formula, space group, case, theory, cell volume per atom [A^3/atom], experimental value
B1 silicon carbide, -, -, DFT (LDA), 8.1, "SiC (24-layer polytype, R3m): volume 10.37 Å³/atom (diffraction)"
Ge2N2O, Cmc21, uniaxial strain ε = +3% along [010], PET-OMat-S (machine-learned potential), 14.5, unstrained Ge2N2O (Cmc21): volume 13.68 Å³/atom (diffraction)
InAgSi2O6, I-42m, at 4 GPa, DFT-PBE, 9.4, -
ordered Hf0.2Zr0.8N, I4/m, biaxially strained by +3.6% in the (100) plane, DFT-PBE, 12.7, -